zircon-type HoVO4: calculated and measured properties

Lattice constant c
- calculated, HSE06+D3: 6.205 Å
- calculated, optB88-vdW: 6.287 Å
- calculated, GGA-PBEsol: 6.216 Å
- calculated, r²SCAN+D4: 6.241 Å
- calculated, PBE0: 6.235 Å
- calculated, BLYP: 6.355 Å
- calculated, DFT-LDA: 6.153 Å
- calculated, GGA-PBE: 6.288 Å
- calculated, vdW-DF3-opt2: 6.257 Å
- calculated, RPBE: 6.338 Å
- calculated, AM05: 6.215 Å
- calculated, B3LYP: 6.299 Å
- calculated, HSE: 6.235 Å
- calculated, r²SCAN: 6.25 Å
- expt.: 6.25 Å (diffraction)
- expt.: 6.293 Å (diffraction)
- expt.: 6.289 Å (tetragonal zircon type, 300 K, powder XRD)

Highest zone-center phonon (calculated without LO-TO splitting)
- calculated, r²SCAN: 921 cm⁻¹
- expt.: 891 cm⁻¹ (Raman)

Volume
- calculated, LAK: 13.37 Å³/atom
- calculated, DFT-LDA: 12.57 Å³/atom
- calculated, PBE+U: 13.46 Å³/atom
- calculated, HSE06+D3: 12.8 Å³/atom
- calculated, GGA-PBEsol: 12.96 Å³/atom
- calculated, vdW-DF3-opt2: 13.15 Å³/atom
- calculated, HSEsol: 12.75 Å³/atom
- calculated, r²SCAN, at 300 K with vibrations: 13.18 Å³/atom
- calculated, r²SCAN: 13.09 Å³/atom
- calculated, GGA-PBE: 13.44 Å³/atom
- calculated, PBE+D3: 13.2 Å³/atom
- calculated, HSE: 13.08 Å³/atom
- calculated, PBEsol, at 300 K with vibrations, on the crystal relaxed again in that: 13.05 Å³/atom
- calculated, r²SCAN+rVV10: 12.97 Å³/atom
- expt.: 12.98 Å³/atom (diffraction)

C11
- calculated, GGA-PBEsol: 262 GPa
- calculated, vdW-DF2: 236 GPa
- calculated, PBE+U: 234 GPa
- calculated, HSE06+D3: 282 GPa
- calculated, r²SCAN: 269 GPa
- calculated, HSE: 256 GPa
- calculated, PBE0: 258 GPa
- calculated, rev-vdW-DF2: 258 GPa
- calculated, GGA-PBE: 235 GPa
- calculated, DFT-LDA: 292 GPa
- calculated, optB86b-vdW: 260 GPa
- calculated, revTPSS: 247 GPa
- calculated, rVV10: 255 GPa
- calculated, LAK: 253 GPa
- expt.: 246.4 GPa

Lattice constant a
- calculated, GGA-PBEsol: 7.102 Å
- calculated, PBE+D3: 7.111 Å
- calculated, PBE0: 7.093 Å
- calculated, revPBE: 7.22 Å
- calculated, r²SCAN: 7.09 Å
- calculated, DFT-LDA: 7.002 Å
- calculated, SCAN: 7.058 Å
- calculated, HSE: 7.095 Å
- calculated, vdW-DF2: 7.244 Å
- calculated, r²SCAN+rVV10: 7.064 Å
- calculated, rev-vdW-DF2: 7.113 Å
- calculated, BLYP: 7.225 Å
- calculated, HSE06+D3: 7.037 Å
- calculated, LAK: 7.125 Å
- expt.: 7.06 Å (diffraction)
- expt.: 7.122 Å (tetragonal zircon type, 300 K, powder XRD)
- expt.: 7.121 Å (diffraction)

Bulk modulus
- calculated, HSE06+D3: 153 GPa
- calculated, PBE0: 144 GPa
- calculated, GGA-PBEsol: 145 GPa
- calculated, vdW-DF2: 128 GPa
- calculated, rev-vdW-DF2: 141 GPa
- calculated, revPBE: 121 GPa
- calculated, PBE+D3: 139 GPa
- calculated, B3LYP: 136 GPa
- calculated, r²SCAN+rVV10: 153 GPa
- calculated, HSE: 143 GPa
- calculated, MS2: 145 GPa
- calculated, r²SCAN: 148 GPa
- calculated, GGA-PBE: 131 GPa
- calculated, DFT-LDA: 160 GPa
- expt.: 143 GPa (powder, high-pressure X-ray diffraction in argon)

C44
- calculated, PBE+D3: 46.3 GPa
- calculated, r²SCAN: 50.7 GPa
- calculated, r²SCAN+D3: 51.1 GPa
- calculated, GGA-PBE: 45.3 GPa
- calculated, HSE: 51.2 GPa
- calculated, r²SCANh: 52.4 GPa
- calculated, LAK: 47.9 GPa
- calculated, r²SCAN+rVV10: 51.1 GPa
- calculated, DFT-LDA: 48.9 GPa
- calculated, GGA-PBEsol: 47 GPa
- calculated, revTPSS: 46.4 GPa
- calculated, revPBE+D3: 45.9 GPa
- calculated, PBE0: 51.3 GPa
- calculated, optB86b-vdW: 47 GPa
- expt.: 48.5 GPa

C33
- calculated, BEEF-vdW: 291 GPa
- calculated, vdW-DF-cx: 321 GPa
- calculated, revPBE: 284 GPa
- calculated, DFT-LDA: 355 GPa
- calculated, PBE+U: 300 GPa
- calculated, GGA-PBE: 301 GPa
- calculated, GGA-PBEsol: 329 GPa
- calculated, optB86b-vdW: 316 GPa
- calculated, RPBE: 278 GPa
- calculated, r²SCAN: 334 GPa
- calculated, B3LYP: 316 GPa
- calculated, vdW-DF2: 281 GPa
- calculated, PBE0: 336 GPa
- calculated, HSE: 334 GPa
- expt.: 310.5 GPa

C66
- calculated, BLYP: 21.1 GPa
- calculated, GGA-PBE: 19.6 GPa
- calculated, revTPSS: 17.2 GPa
- calculated, DFT-LDA: 18.3 GPa
- calculated, GGA-PBEsol: 18.5 GPa
- calculated, revPBE: 20.1 GPa
- calculated, HSE06+D3: 18.9 GPa
- calculated, HSEsol: 19.6 GPa
- calculated, SCAN: 18.9 GPa
- calculated, r²SCAN0: 20.3 GPa
- calculated, HSE: 20.4 GPa
- calculated, RPBE: 20.4 GPa
- calculated, r²SCAN: 19.6 GPa
- calculated, PBE0: 20.3 GPa
- expt.: 16.07 GPa
- expt.: 16.1 GPa

Static dielectric constant
- calculated, r²SCAN: 11
- expt.: 13.3 (polycrystal, microwave dielectric measurement)